Cu2CdSnSSe3 (space group Cm, monoclinic) was studied in DFT (r2SCAN), where its atomic volume equals 23.7 Å3/atom. Within hybrid DFT (HSE06), InGaAsP (space group P1) is found to have an atomic volume of 25.5 Å3/atom. a (110)-oriented chalcopyrite In0.5Ga0.5As surface (8.3 Å thick) was studied in hybrid DFT (HSE06), where its theoretical band gap E_g equals 1.67 eV. In the lab, In0.5Ga0.5As (alloy, F-43m) shows a band gap of 0.72 eV (polycrystal, 300 K, direct, n = 5e16 to 2.5e18 cm-3, photoconductivity). a (101)-oriented TiNb4Ge3 surface (space group I4/mcm, tetragonal) (11.2 Å thick) was studied in hybrid DFT (HSE06), where its theoretical band gap E_g equals 0.00 eV. A sulfur atom occupying a bromine lattice site (next to 2 Bi) in Cs3Bi2Br9 perovskite (1 of 18 replaced) was studied in DFT (r2SCAN), where its theoretical max. energy gap near E_F equals 2.317 eV and its theoretical ε(lowest unoccupied) − ε(highest occupied) equals 0.236 eV. As measured, undoped Cs3Bi2Br9 (trigonal layered perovskite derivative, P-3m1) has an optical gap of 2.5 eV (powder, UV-vis diffuse reflectance). A neutral Nb-on-Hf antisite (next to 2 C and 4 N) in Hf2Nb2CN3 (space group P4/mmm) (32-atom cell) was studied in DFT (PBEsol), where its DOS within ~0.4 eV of E_F equals 0.399 states/eV per atom. PtPdGe2 (space group Pmn21) was studied in DFT (PBEsol), where its DOS within ~0.4 eV of E_F equals 0.279 states/eV per atom, its Hill-averaged shear modulus G_H equals 60.30 GPa, its isotropic Young's modulus in the Voigt–Reuss–Hill (VRH) scheme equals 160.2 GPa, its ω_max(Γ) of the simulation cell equals 248.4 cm^-1, its Poisson's ratio (Voigt–Reuss–Hill average) equals 0.328 and its polycrystalline longitudinal sound velocity equals 4.509 km/s. tetragonal CaTiO3 perovskite was studied in hybrid DFT (HSE06) (remark: doubtful), where its conduction-band effective mass equals 0.77 m₀. Within DFT (r2SCAN), Ce3SnS8 (space group Pm-3m) is found to have a DOS within ~0.4 eV of E_F of 0.654 states/eV per atom. a (11-20)-oriented NaLiBe2P2 surface (space group P-3m1, trigonal) (5.5 Å thick) was studied in PBEsol+D3(BJ), where its E_vac − E_VBM equals 4.68 eV. Within DFT (r2SCAN), a (110)-oriented TiSe surface (space group Pnma, orthorhombic) (4.5 Å thick) is found to have a vacuum work function of 4.03 eV. Within PET-OMat-S (machine-learned potential), Ta2MoN3 (space group P-6m2) is found to have an atomic volume of 10.7 Å3/atom. A niobium atom occupying a zirconium lattice site in a sheet of ordered Zr0.5Ti0.5I2 (1 of 6 replaced) was studied in DFT (PBEsol), where its lattice parameter a equals 3.682 Å, its length of lattice vector b equals 6.630 Å, its height difference Δz between the highest and lowest atoms equals 4.210 Å, its mean distance between the dopant and its 8 nearest neighbours equals 2.884 Å and its relative variation of the area per atom equals -0.472 %. Within hybrid DFT (HSE06), a (110)-oriented WPd4Au surface (space group Pmmm, orthorhombic) (9.1 Å thick) is found to have a vacuum work function of 4.91 eV. CuHg2GaTeS3 (space group Cm, monoclinic) was studied in DFT (r2SCAN), where its formation energy equals -0.37 eV/atom. Within DFT (PBEsol), a (100)-oriented BaCo2B2 surface (space group I4/mmm, tetragonal) (12.6 Å thick) is found to have an E_surf of 1.95 J/m^2. Within mBEEF, a (001) surface slab of Ba3Pd3Cu (approximately 15 Å thick, indexed in the ordered unit cell, with Pt on the outermost Pd sites) is found to have a theoretical band gap E_g of 0.00 eV. CsNa2TaSeS3 (space group Cm, monoclinic) was studied in hybrid DFT (HSE06), where its theoretical band gap E_g equals 3.32 eV. The (10-10) surface of CsVI3 (space group P63/mmc) (6.9 Å film) was studied in r2SCAN+D3(BJ)-ATM (remark: not the ground state), where its E_surf equals 0.15 J/m^2. A (10-11) film of PtAg (about 9 Å thick ({20-21} on the underlying hexagonal axes), with Cu for the outermost Ag) was studied in DFT (r2SCAN), where its DOS within ~0.2 eV of E_F equals 0.740 states/eV per atom. Within hybrid DFT (HSE06), Mg5Ni (space group P4/mmm, tetragonal) (remark: doubtful: it includes the strain energy of another functional's geometry) is found to have a formation energy of -0.05 eV/atom. An indium atom occupying a tin lattice site in a sheet of SnO2 (1 of 12 replaced) was studied in DFT (r2SCAN), where its ΔE_sub equals 2.37 eV. Within DFT (PBEsol), the (001) surface of Ti2Al (space group Pnma) (12.6 Å film) is found to have a vacuum work function of 3.73 eV. CaNi4Si2 (space group I4/mcm, tetragonal) was studied in DFT (PBEsol), where its atomic volume equals 13.2 Å3/atom.